Simulation summary

Q: What does r2SCAN give for RuZnSn4 in I4/mcm, no. 140?
A: The shear modulus is 51.3 GPa, the Young's modulus is 130 GPa, the Poisson ratio is 0.26, the density is 8.48 g/cm³, the hydrostatic bulk modulus is 90.8 GPa and the universal anisotropy index is 0.38.

Task: estimate the r2SCAN+rVV10 result for CoN2F2 in P-3m1.
Answer: shear modulus 8.4 GPa, Young's modulus 23.1 GPa, Poisson ratio 0.37, density 3.05 g/cm³, hydrostatic bulk modulus 21.0 GPa and universal anisotropy index 46

Task: estimate the r2SCAN result for AgCuAl2O4 in P-6m2.
Answer: shear modulus 71.6 GPa, Young's modulus 190 GPa, Poisson ratio 0.33, density 5.75 g/cm³, hydrostatic bulk modulus 176 GPa and universal anisotropy index 5.1

Task: estimate the r2SCAN result for Zr2VMnGe2 in P-4m2.
Answer: shear modulus 74.3 GPa, Young's modulus 186 GPa, Poisson ratio 0.25, density 6.99 g/cm³, hydrostatic bulk modulus 125 GPa and universal anisotropy index 1.4

Q: What does r2SCAN give for Ca5CuZn4 in P4/mmm, no. 123?
A: The shear modulus is 22.0 GPa, the Young's modulus is 55.2 GPa, the Poisson ratio is 0.25, the density is 3.65 g/cm³, the hydrostatic bulk modulus is 37.4 GPa and the universal anisotropy index is 0.45.

Task: estimate the r2SCAN result for MgF2 in Imma, no. 74.
Answer: shear modulus 11.6 GPa, Young's modulus 32.5 GPa, Poisson ratio 0.40, density 1.91 g/cm³, hydrostatic bulk modulus 50.8 GPa and universal anisotropy index 8.6
Measurements on MgF2 (P42/mnm) find a shear modulus of 54.7 GPa (298 K, ultrasonic pulse superposition), a Young's modulus of 138 GPa (298 K), a Poisson's ratio of 0.269 and a bulk modulus of 99.1 GPa. Measurements on MgF2 (sellaite, P42/mnm) find a density of 3.148 g/cm³ (artificial material).

Task: estimate the r2SCAN result for Y8Sc in I4/mmm, no. 139.
Answer: shear modulus 22.4 GPa, Young's modulus 56.3 GPa, Poisson ratio 0.26, density 4.26 g/cm³, hydrostatic bulk modulus 38.7 GPa and universal anisotropy index 1.5

Task: estimate the r2SCAN result for Sc5Ru6Sn in Cmmm, no. 65.
Answer: shear modulus 68.4 GPa, Young's modulus 180 GPa, Poisson ratio 0.31, density 8.08 g/cm³, hydrostatic bulk modulus 161 GPa and universal anisotropy index 0.14

Task: estimate the r2SCAN result for Y2Pd3AgSi4 in P-4m2, no. 115.
Answer: shear modulus 48.5 GPa, Young's modulus 130 GPa, Poisson ratio 0.34, density 6.84 g/cm³, hydrostatic bulk modulus 134 GPa and universal anisotropy index 0.15

Task: estimate the r2SCAN result for Sc4RuPd3 in P4/mmm, no. 123.
Answer: shear modulus 48.8 GPa, Young's modulus 130 GPa, Poisson ratio 0.33, density 7.14 g/cm³, hydrostatic bulk modulus 128 GPa and universal anisotropy index 0.10

Task: estimate the r2SCAN+rVV10 result for C8H4K2O4 in P21/c, no. 14.
Answer: shear modulus 9.7 GPa, Young's modulus 25.8 GPa, Poisson ratio 0.33, density 1.91 g/cm³, hydrostatic bulk modulus 21.1 GPa and universal anisotropy index 3.0

Q: What does r2SCAN give for Y2PdPtIn4 in Amm2, no. 38?
A: The shear modulus is 42.3 GPa, the Young's modulus is 111 GPa, the Poisson ratio is 0.31, the density is 8.86 g/cm³, the hydrostatic bulk modulus is 94.9 GPa and the universal anisotropy index is 1.2.